DFT results

Task: estimate the r2SCAN result for Cd6STe5 (space group P3m1).
Answer: volume per atom 33.6 Å³/atom

Q: What does rVV10 give for RuBaAs (space group P4/nmm)?
A: The volume per atom is 28.8 Å³/atom.

Q: What does r²SCAN+rVV10 give for Hf3Zr6Ti3Fe2Se4 (space group P31m)?
A: The volume per atom is 18.2 Å³/atom.

Task: estimate the PBEsol result for La5Ag4Al (space group P4/mmm).
Answer: volume per atom 26.4 Å³/atom

Q: What does r²SCAN-L give for CdO (space group Fm-3m) (-1% biaxial strain in the (110) plane)?
A: The volume per atom is 13.2 Å³/atom.
In experiments on unstrained CdO (Fm-3m), the volume is 12.95 Å³/atom (diffraction).

Q: What does HSE06 give for MgPb5Se3Te3 (space group P3m1)?
A: The volume per atom is 30.3 Å³/atom.

Q: What does r²SCAN+D3(BJ) give for In2PAs (space group P4/mmm)?
A: The volume per atom is 21.4 Å³/atom.

Q: What does PBEsol give for NiWP2 (space group P63/mmc)?
A: The volume per atom is 13.2 Å³/atom.

Task: estimate the LDA result for BiCs6SbSe6 (space group R3m).
Answer: volume per atom 36.8 Å³/atom

Task: estimate the r2SCAN result for ZnSn4PbSe6 (space group P2/m).
Answer: volume per atom 26.7 Å³/atom

Q: What does r2SCAN give for CoRuWSi3 (space group Pmm2)?
A: The volume per atom is 14.6 Å³/atom.

Q: What does PBEsol give for Al2AuPd (space group P-3m1)?
A: The volume per atom is 17.2 Å³/atom.

Q: What does MACE-MPA-0 (machine-learned potential) give for Zn3Pt2Ce (space group P6/mmm)?
A: The volume per atom is 17.8 Å³/atom.

Q: What does PET-OMat-S (machine-learned potential) give for MgHgZn2S3Se (space group Cm)?
A: The volume per atom is 23.4 Å³/atom.

Task: estimate the r²SCAN+D3(BJ) result for PtSnTiSe6 (space group R3).
Answer: volume per atom 23.7 Å³/atom

Q: What does HSE06 give for W4CrSc (space group Cm) (at p = 1.5 GPa)?
A: The volume per atom is 15.7 Å³/atom.

Q: What does MACE-MPA-0+D3(BJ) (machine-learned potential) give for Sb8Se5STe6 (space group Cm) (-1.5% [100] uniaxial strain)?
A: The volume per atom is 28.3 Å³/atom.

Task: estimate the SG4 result for CuRh4Sc5 (space group P4/mmm).
Answer: volume per atom 16.4 Å³/atom

Task: estimate the PET-MAD-S 1.6 (machine-learned potential) result for BaSrGa2F10 (space group C2).
Answer: volume per atom 15.9 Å³/atom

Q: What does SevenNet-l3i5 (machine-learned potential) give for ZnCuP2O7 (space group C2)?
A: The volume per atom is 11.3 Å³/atom.

Q: What does rev-vdW-DF2 give for Bi2Ge3O9 (space group P6_3/m)?
A: The volume per atom is 15.1 Å³/atom.
In the lab, it shows a volume of 14.86 Å³/atom (diffraction).

Task: estimate the HISS result for MnGe4S5 (space group I4) (remark: not the ground state).
Answer: volume per atom 21.3 Å³/atom

Task: estimate the PET-MAD-S 1.6+D3(BJ) (machine-learned potential) result for Cd2Mg2Se3Te (space group C2).
Answer: volume per atom 28.6 Å³/atom

Q: What does SevenNet-l3i5 (machine-learned potential) give for Pb3BaS4 (space group P4/mmm)?
A: The volume per atom is 28.7 Å³/atom.

Q: What does r²SCAN+D3(BJ) give for CdAsI (space group P21/m) (+1.5% biaxial strain in the (001) plane)?
A: The volume per atom is 34.2 Å³/atom.

Q: What does AM05 give for Y3PSb2 (space group P-3m1)?
A: The volume per atom is 26.3 Å³/atom.

Q: What does PBEsol give for Ir3PuB2 (space group P6/mmm) (+0.8% biaxial strain parallel to (0001))?
A: The volume per atom is 13.3 Å³/atom.

Task: estimate the PBEsol result for Ba5In (space group P4/mmm) (-1% uniaxial strain along [100]).
Answer: volume per atom 51.0 Å³/atom

Task: estimate the r²SCAN+rVV10 result for Sn3Te4 (space group P2_1/c).
Answer: volume per atom 32.9 Å³/atom

Q: What does PET-MAD-S 1.6+D3(BJ) (machine-learned potential) give for C12H10Cl2ZnN2O4 (space group P-1) (-3% [100] uniaxial strain)?
A: The volume per atom is 10.1 Å³/atom.

Task: estimate the PBEsol result for Zn3MgCdO5 (space group P1).
Answer: volume per atom 12.6 Å³/atom

Q: What does LDA give for Ta2Co3NiSi4 (space group P-4m2) (remark: doubtful)?
A: The volume per atom is 12.2 Å³/atom.